Computed values

spessartine garnet Mn3Al2Si3O12 by r2SCAN+D3 (remark: D3 may have made this false) => formation energy -2.85 eV per atom; vs experiment: formation enthalpy = -5686.9 kJ/mol (spessartine, 298 K)
K2Mg(CO3)2 in R-3m, #166 by HSEsol => formation energy -2.03 eV per atom
rock-salt NaF in Fm-3m, #225 by vdW-DF2 => formation energy -3.03 eV per atom; vs experiment: formation enthalpy = -573.65 kJ/mol (298.15 K)
CsCl-type HfRu by PBE+D3 => formation energy -0.78 eV per atom; vs experiment: formation enthalpy = -0.9514 eV/atom (calorimetry)
zinc-blende AlP in F-43m, #216 by PET-OMATPES (a learned potential that was trained on r2SCAN), at its own relaxed structure and not DFT's => formation energy -0.74 eV per atom; vs experiment: formation enthalpy = -166.5 kJ/mol (single crystal, 298 K)
alpha-KLuW2O8 by rev-vdW-DF2 => formation energy -2.69 eV per atom
Tl2O in R-3m, #166 by r²SCAN => formation energy -0.66 eV per atom; vs experiment: formation enthalpy = -178.7 kJ/mol (298 K)
gamma-InSe by vdW-DF2 => formation energy -0.52 eV per atom; vs experiment: formation enthalpy = -118 kJ/mol (rhombohedral, 298 K)
(NH4)6Sb4(SO4)3F12 in P3, #143 by LDA => formation energy -1.49 eV per atom
Cr2(SO4)3 in R-3 by revTPSS => formation energy -1.48 eV per atom; vs experiment: formation enthalpy = -3025 kJ/mol, or -1.8442 eV/atom (298 K)
K2CuGa3Se6 in C2/c, #15 by PBE+D3 => formation energy -0.80 eV per atom
Na3Sn2ClF6 in R-3c, #167 by GGA-PBE => formation energy -2.38 eV per atom